Calculated properties

r2SCAN gives the (010) ScBiO$_{4}$ surface in Cmmm, No. 65 an E$_{ads}$(H) on an anion of -1.47 eV. r2SCAN predicts that BaLaPd2 in P21/m has an enthalpy of formation of -0.71 eV per atom. r2SCAN gives the (0001) AgScC$_{2}$O$_{6}$ surface in P6$_{3}$/m, No. 176 a γ$_{surf}$ of 0.33 J/m². r²SCAN+rVV10 gives the (10-14) surface of Sr6Mg2Sb2Te5 in R-3m (remark: may be polar) a γ$_{surf}$ of 0.67 J/m². r²SCAN+U predicts that Bi4V2W2O17 in P1 has a calculated density of 7.37 g/cm³ and a formation energy with respect to competing phases of 39 meV atom⁻¹. revTPSS gives fluorite-type gold dialuminide a volume of 18.1 Å³ per atom. As measured, AuAl2 (Fm-3m) has a volume of 18.00 Å³/atom (diffraction). r²SCAN for the defects, against the other code's G0W0 band edges gives Al$_{6}$MgSiP$_{8}$ in Pm, No. 6 a p-type Fermi-level pinning energy relative to the G₀W₀ valence band maximum of 1.53 eV and an n-type dopability limit E$_{C}$ − E$_{F}$ (E$_{C}$ from one-shot GW) of 0.61 eV. r²SCAN+rVV10 gives Ag10Te in P4/nmm a volume of 18.1 Å³ per atom. r2SCAN predicts that LaO$_{2}$H$_{2}$F in P2$_{1}$/m, No. 11 has a calculated density of 4.63 g/cm³, a formation energy with respect to competing phases of -3 meV atom⁻¹ and an E$_{coh}$ per atom of 5.15 eV per atom. band alignment in G0W0 (on r²SCAN's bands) predicts that the (30-32) surface of Sc2TeO6 in P321 (remark: about 0.4 eV more on a face of like energy) has an ionization energy (G0W0) of 8.82 eV and a G0W0 electron affinity of the most stable surface of 3.03 eV. HSE06+D3 gives PbTe (lead monotelluride) in Cmcm, No. 63 a volume of 31.6 Å³ per atom. Experiment gives PbTe (Fm-3m) a volume of 29.18 Å³/atom (diffraction). HSE06 gives Pt$_{3}$Mg$_{2}$O$_{8}$ in R-3m, No. 166 a calculated E$_{gap}$ of 3.51 eV. r2SCAN gives TiTaNbMo2Tc2 in R3m a mean formation energy of a set of vacancies of 3.53 eV. r2SCAN gives ordered Ba$_{0.5}$Ca$_{1.5}$La$_{3}$Sc$_{2}$Mg$_{3}$Ge$_{5}$H$_{3}$ in P4mm, No. 99 a K$_{0}$ of 58 GPa. a learned potential, on a structure that the potential relaxed and DFT didn't gives Sn$_{2}$Ir$_{2}$Ge in P-3m1, No. 164 a MLIP-relaxed volume (no DFT relaxation) of 18.20 Å³ per atom, a formation energy from a machine-learning potential on its own relaxed structure without DFT relaxation of -0.142 eV per atom and a machine-learned force field energy above the hull of competing phases (MLFF-optimised geometry, not optimised by DFT) of 193 meV atom⁻¹. r2SCAN predicts that the (001) Sn$_{3}$Zr$_{4}$CuTe$_{4}$ surface in P-42m, No. 111 (slab: large) has an adsorption energy E$_{ads}$ of F at the r2SCAN level of -1.08 eV. r²SCAN+rVV10 predicts that the (0001) Ru$_{2}$Ba$_{5}$O$_{9}$I$_{2}$ surface in R-3m, No. 166 has a H$_{2}$O adsorption energy with the functional used in this calculation of -0.54 eV. G0W0@r²SCAN predicts that scheelite-type holmium(III) arsenate (remark: 4f levels left out) has a calculated QP gap at the G0W0 level of 7.05 eV. r2SCAN predicts that cubic Sn$_{2}$K$_{2}$O$_{3}$ has a volume of 20.9 Å³ per atom. Measurements on Sn2K2O3 (R-3m) find a volume of 21.28 Å³/atom (diffraction). r2SCAN gives a neutral vacant Pt site in Cd$_{7}$Pt$_{3}$ in R3, No. 146 (Pt-rich chemical potentials) an energy of formation of 1.30 eV. r2SCAN gives ZnZr$_{5}$Sb$_{3}$ in P6$_{3}$/mcm, No. 193 a net spin moment of 0.00 μ_B/atom. r²SCAN+rVV10 gives ordered Mg$_{0.75}$Cd$_{0.25}$Sc$_{2}$Se$_{4}$ in P-4m2, No. 115 a volume of 24.8 Å³ per atom. r2SCAN predicts that ReTaO$_{6}$ in Pc, No. 7 has a calculated density of 7.06 g/cm³, a formation energy with respect to competing phases of 48 meV atom⁻¹ and an E$_{coh}$ per atom of 6.29 eV per atom. r2SCAN predicts that the (111) In$_{2}$Pd$_{6}$B surface in Fm-3m, No. 225 has a γ$_{surf}$ of 1.28 J/m². r²SCAN+rVV10 gives Sr3MgCdAs2Se2 in R3m a volume of 27.4 Å³ per atom. revTPSS predicts that In$_{3}$Ni$_{8}$MgN$_{2}$ in P2/m, No. 10 has an enthalpy of formation of -0.10 eV per atom. r2SCAN gives Fe3Rh2Al in Cmmm an enthalpy of formation of -0.39 eV per atom. r2SCAN predicts that the (100) Ti$_{8}$LaCa$_{6}$LiO$_{24}$ surface in Pm, No. 6 has a γ$_{surf}$ of 1.18 J/m². r²SCAN+rVV10 predicts that K2MgZnAs2 in Ibam has a shear modulus of 21 GPa and a Young's modulus (Y) of 51 GPa. r²SCAN+U gives V$_{3}$CaO$_{4}$ in Cmmm, No. 65 a maximum local moment m$_{max}$ of 2.23 μB, a magnetic polarization J of 0.00 T and an E(lowest non-FM order) − E(FM) of -226 meV per magnetic atom. r2SCAN predicts that PaFe4B in P6/mmm has a maximum local moment m$_{max}$ of 2.65 μB, a magnetic polarization J of 0.00 T, a magnitude of the spin polarization at the Fermi level of 0.00 % and an E(lowest non-FM order) − E(FM) of -15 meV per magnetic atom. r²SCAN+rVV10 predicts that the (0001) InSbTe$_{3}$ surface in P321, No. 150 has a VBM depth below vacuum of 5.32 eV.